Q: What does DFT-LDA give for AlN$_2$Y [P4/mmm, No. 123]?
A: The heat of formation is -1.44 eV atom⁻¹.

Q: What does DFT (PBEsol) give for rutile germanium dioxide (ε_[001] = -1.2%, uniaxial)?
A: The volume per atom is 9.4 Å3/atom.
In the lab, unstrained GeO2 (P42/mnm) shows a volume of 9.20 Å³/atom (diffraction).

Task: estimate the DFT (PBEsol) result for InGa3As4 [P-4m2].
Answer: elastic stiffness c44 46.24 GPa, Poisson's ratio ν$_H$ in the Hill approximation 0.257, empirically predicted hardness H$_V$ 5.555 GPa, aggregate compressional wave velocity V$_P$ 4.566 km s⁻¹, shear sound speed (polycrystalline) 2.612 km s⁻¹ and θ$_D$ from elastic constants 299.5 K

Task: estimate the DFT (PBEsol) result for SrHfTa2O8 [Cm] (-1.5% biaxial strain in the (001) plane).
Answer: volume per atom 13.1 Å3/atom

Task: estimate the DFT (PBE) result for GeMgS$_6$Y$_2$ [P$\bar{6}$m2, No. 187] (external pressure of 8 GPa).
Answer: cell parameter a 4.124 Å, cell length c 14.47 Å, crystallographic density D$_x$ 3.639 g/cc, avg. NN distance r$_{NN}$ 2.419 Å, shortest Ge–neighbor distance in the first coordination shell 2.301 Å and longest Ge–X distance (X = first-shell neighbor) 2.381 Å

Task: estimate the optB88-vdW result for NiPdSi [P3m1, No. 156] (uniaxial strain ∥ [1$\bar{1}$00]: +1.5%, transverse dimensions constant) (remark: doubtful: it relaxed to a cell whose proportions differ from the given one's by over 8%).
Answer: near-Fermi-level density of states (DOS, window half-width ≈ 0.2 eV) 0.428 states/eV per atom, ΔE vs. the undeformed cell 2.304 meV atom⁻¹ and tension-positive uniaxial stress 3.457 GPa

Task: estimate the rev-vdW-DF2 result for CCrP [R$\bar{3}$m, No. 166].
Answer: cell parameter a 2.633 Å, cell length c 32.63 Å, crystallographic density D$_x$ 4.831 g/cc, avg. NN distance r$_{NN}$ 2.062 Å, shortest C–neighbor distance in the first coordination shell 1.581 Å and longest C–X distance (X = first-shell neighbor) 1.581 Å

Task: estimate the revPBE+D3(BJ) result for GaBSb2 [P-4m2] (at 4 GPa).
Answer: volume per atom 21.6 Å3/atom